Calculated properties

GeP7 (P2_1/c, #14) was studied in r2SCAN meta-GGA, where its shear modulus equals 20.8 GPa, its Young's modulus equals 50.9 GPa, its Poisson ratio equals 0.22, its density equals 2.77 g/cm³, its hydrostatic bulk modulus equals 27.4 GPa and its universal anisotropy index equals 2.2. As2Fe2K (I4/mmm, #139) was studied in r2SCAN meta-GGA, where its shear modulus equals 22.9 GPa, its Young's modulus equals 56.8 GPa, its Poisson ratio equals 0.24, its density equals 4.62 g/cm³, its hydrostatic bulk modulus equals 35.5 GPa and its universal anisotropy index equals 0.44. In experiments on it, the bulk modulus is 40 GPa (tetragonal ThCr2Si2-type, powder, 300 K, high-pressure synchrotron XRD). Within r2SCAN meta-GGA, dirubidium oxalate (P2_1/c, #14) is found to have a shear modulus of 11.3 GPa, a Young's modulus of 29.6 GPa, a Poisson ratio of 0.31, a density of 3.21 g/cm³, a hydrostatic bulk modulus of 25.9 GPa and a universal anisotropy index of 0.34. BiFeOTe2 (P1, #1) was studied in r2SCAN meta-GGA, where its shear modulus equals 16.9 GPa, its Young's modulus equals 42.5 GPa, its Poisson ratio equals 0.26, its density equals 7.67 g/cm³, its hydrostatic bulk modulus equals 24.5 GPa and its universal anisotropy index equals 2.1. Within r²SCAN+rVV10, Bi2Ca2Zn (Cmc2_1, #36) is found to have a shear modulus of 22.0 GPa, a Young's modulus of 55.0 GPa, a Poisson ratio of 0.25, a density of 6.42 g/cm³, a hydrostatic bulk modulus of 32.5 GPa and a universal anisotropy index of 1.4. Within r²SCAN+rVV10, dilithium tartrate (P2_1/c, #14) is found to have a shear modulus of 19.7 GPa, a Young's modulus of 50.0 GPa, a Poisson ratio of 0.27, a density of 1.91 g/cm³, a hydrostatic bulk modulus of 31.8 GPa and a universal anisotropy index of 2.7. AgAl3Ge2Mg3 (P-62m, #189) was studied in r2SCAN meta-GGA, where its shear modulus equals 39.2 GPa, its Young's modulus equals 100 GPa, its Poisson ratio equals 0.28, its density equals 4.14 g/cm³, its hydrostatic bulk modulus equals 74.6 GPa and its universal anisotropy index equals 0.18. BaSb2Sn (I4/mcm, #140) was studied in r²SCAN+rVV10, where its shear modulus equals 21.2 GPa, its Young's modulus equals 53.2 GPa, its Poisson ratio equals 0.26, its density equals 6.20 g/cm³, its hydrostatic bulk modulus equals 36.3 GPa and its universal anisotropy index equals 0.12. Ge2Sn3Te6 (R-3m, #166) was studied in r²SCAN+rVV10, where its shear modulus equals 13.2 GPa, its Young's modulus equals 35.4 GPa, its Poisson ratio equals 0.34, its density equals 6.38 g/cm³, its hydrostatic bulk modulus equals 36.5 GPa and its universal anisotropy index equals 1.2. Within r²SCAN+rVV10, AgPS3 (P4_2/mnm, #136) is found to have a shear modulus of 3.4 GPa, a Young's modulus of 9.6 GPa, a Poisson ratio of 0.42, a density of 3.35 g/cm³, a hydrostatic bulk modulus of 13.1 GPa and a universal anisotropy index of 14. Within r2SCAN meta-GGA, In2LaSn (P4/mmm, #123) is found to have a shear modulus of 26.5 GPa, a Young's modulus of 68.7 GPa, a Poisson ratio of 0.30, a density of 7.41 g/cm³, a hydrostatic bulk modulus of 56.3 GPa and a universal anisotropy index of 0.10. Within r2SCAN meta-GGA, AgGaO4Pd (Imma, #74) is found to have a shear modulus of 41.4 GPa, a Young's modulus of 115 GPa, a Poisson ratio of 0.38, a density of 6.95 g/cm³, a hydrostatic bulk modulus of 162 GPa and a universal anisotropy index of 0.53. Within r2SCAN meta-GGA, CNi3Zn (Pm-3m, #221) is found to have a shear modulus of 61.9 GPa, a Young's modulus of 169 GPa, a Poisson ratio of 0.37, a density of 8.10 g/cm³, a hydrostatic bulk modulus of 214 GPa and a universal anisotropy index of 1.8. Au3Ca4Zn (Pmm2, #25) was studied in r2SCAN meta-GGA, where its shear modulus equals 19.9 GPa, its Young's modulus equals 52.3 GPa, its Poisson ratio equals 0.32, its density equals 6.67 g/cm³, its hydrostatic bulk modulus equals 46.8 GPa and its universal anisotropy index equals 0.45. Within r²SCAN+rVV10, CoPd2Te6 (P-31m, #162) is found to have a shear modulus of 29.9 GPa, a Young's modulus of 77.4 GPa, a Poisson ratio of 0.29, a density of 8.04 g/cm³, a hydrostatic bulk modulus of 58.1 GPa and a universal anisotropy index of 0.89. MgSb2 (Immm) was studied in r²SCAN+rVV10, where its shear modulus equals 27.3 GPa, its Young's modulus equals 70.7 GPa, its Poisson ratio equals 0.29, its density equals 5.73 g/cm³, its hydrostatic bulk modulus equals 57.0 GPa and its universal anisotropy index equals 1.6. MoRu2V (P4/mmm, #123) was studied in r2SCAN meta-GGA, where its shear modulus equals 107 GPa, its Young's modulus equals 285 GPa, its Poisson ratio equals 0.33, its density equals 10.3 g/cm³, its hydrostatic bulk modulus equals 280 GPa and its universal anisotropy index equals 0.22. K2MnSe2 (Ibam) was studied in r²SCAN+rVV10, where its shear modulus equals 10.6 GPa, its Young's modulus equals 28.0 GPa, its Poisson ratio equals 0.32, its density equals 3.29 g/cm³, its hydrostatic bulk modulus equals 26.1 GPa and its universal anisotropy index equals 0.98. Within r2SCAN meta-GGA, MgNi8Sc3 (R3m, #160) is found to have a shear modulus of 66.5 GPa, a Young's modulus of 174 GPa, a Poisson ratio of 0.31, a density of 6.59 g/cm³, a hydrostatic bulk modulus of 153 GPa and a universal anisotropy index of 0.36. α-quartz germanium oxide was studied in r2SCAN meta-GGA, where its shear modulus equals 27.4 GPa, its Young's modulus equals 67.3 GPa, its Poisson ratio equals 0.23, its density equals 4.26 g/cm³, its hydrostatic bulk modulus equals 40.1 GPa and its universal anisotropy index equals 0.53. Experimentally, it has a density of 4.228 g/cm³ (α-quartz type, 298 K) and a bulk modulus of 39.1 GPa (quartz structure, isothermal, neutron diffraction compression). Experimentally, GeO2 (amorphous) has a Young's modulus of 43.1 GPa and a Poisson's ratio of 0.192. Experimentally, GeO2 (tetragonal, P42/mnm) has a shear modulus of 150 GPa (isotropic average). NiTiO3 (P1) was studied in r²SCAN+U, where its shear modulus equals 89.6 GPa, its Young's modulus equals 234 GPa, its Poisson ratio equals 0.30, its density equals 5.06 g/cm³, its hydrostatic bulk modulus equals 198 GPa and its universal anisotropy index equals 0.06. In experiments on NiTiO3 (R-3), the density is 5.08 g/cm³. Within r2SCAN meta-GGA, CNSb2Ti4 (P-3m1, #164) is found to have a shear modulus of 62.7 GPa, a Young's modulus of 165 GPa, a Poisson ratio of 0.32, a density of 6.51 g/cm³, a hydrostatic bulk modulus of 153 GPa and a universal anisotropy index of 1.4. CCo2Ga2Ni4 (P4/mmm, #123) was studied in r2SCAN meta-GGA, where its shear modulus equals 99.6 GPa, its Young's modulus equals 257 GPa, its Poisson ratio equals 0.29, its density equals 8.77 g/cm³, its hydrostatic bulk modulus equals 204 GPa and its universal anisotropy index equals 0.19. Nb2Ni3Ga (P63/mmc) was studied in r2SCAN meta-GGA, where its shear modulus equals 94.2 GPa, its Young's modulus equals 244 GPa, its Poisson ratio equals 0.30, its density equals 8.96 g/cm³, its hydrostatic bulk modulus equals 201 GPa and its universal anisotropy index equals 0.05. Cd3HgSe4 (Pmn2_1, #31) was studied in r²SCAN+rVV10, where its shear modulus equals 13.5 GPa, its Young's modulus equals 37.4 GPa, its Poisson ratio equals 0.38, its density equals 6.20 g/cm³, its hydrostatic bulk modulus equals 53.6 GPa and its universal anisotropy index equals 0.27. Ba2InSe5Tm (Cmc2_1, #36) was studied in r²SCAN+rVV10, where its shear modulus equals 23.6 GPa, its Young's modulus equals 59.5 GPa, its Poisson ratio equals 0.26, its density equals 5.99 g/cm³, its hydrostatic bulk modulus equals 40.3 GPa and its universal anisotropy index equals 0.46. IrO6PtSr2 (C2/m, #12) was studied in r2SCAN meta-GGA, where its shear modulus equals 44.9 GPa, its Young's modulus equals 121 GPa, its Poisson ratio equals 0.35, its density equals 8.05 g/cm³, its hydrostatic bulk modulus equals 126 GPa and its universal anisotropy index equals 2.7. AuMg8Pt2 (C2/m, #12) was studied in r2SCAN meta-GGA, where its shear modulus equals 26.5 GPa, its Young's modulus equals 69.8 GPa, its Poisson ratio equals 0.32, its density equals 6.24 g/cm³, its hydrostatic bulk modulus equals 59.4 GPa and its universal anisotropy index equals 1.2. Within r2SCAN meta-GGA, Al2La6O (Fm-3m, #225) is found to have a shear modulus of 26.7 GPa, a Young's modulus of 65.9 GPa, a Poisson ratio of 0.24, a density of 5.80 g/cm³, a hydrostatic bulk modulus of 41.5 GPa and a universal anisotropy index of 0.03. In3SrY2 (P4/mmm, #123) was studied in r2SCAN meta-GGA, where its shear modulus equals 20.7 GPa, its Young's modulus equals 54.4 GPa, its Poisson ratio equals 0.31, its density equals 5.90 g/cm³, its hydrostatic bulk modulus equals 47.7 GPa and its universal anisotropy index equals 4.6. silicon(IV) oxide (P2_1/c, #14) was studied in r2SCAN meta-GGA, where its shear modulus equals 21.8 GPa, its Young's modulus equals 42.4 GPa, its Poisson ratio equals -0.03, its density equals 2.34 g/cm³, its hydrostatic bulk modulus equals 12.3 GPa and its universal anisotropy index equals 2.9. In the lab, SiO2 (amorphous) shows a bulk modulus of 38 GPa (293 K). In the lab, SiO2 (amorphous, fused quartz glass) shows a density of 2.2 g/cm³ (293 K). In the lab, SiO2 (amorphous, fused silica) shows a Young's modulus of 72 GPa (fibre). In the lab, SiO2 (amorphous, glass) shows a shear modulus of 31 GPa. In the lab, SiO2 (amorphous, vitreous) shows a Poisson's ratio of 0.17 (298 K). Within r²SCAN+rVV10, Ag2AlTe3 (Cc, #9) is found to have a shear modulus of 7.9 GPa, a Young's modulus of 22.4 GPa, a Poisson ratio of 0.42, a density of 5.71 g/cm³, a hydrostatic bulk modulus of 49.4 GPa and a universal anisotropy index of 3.0.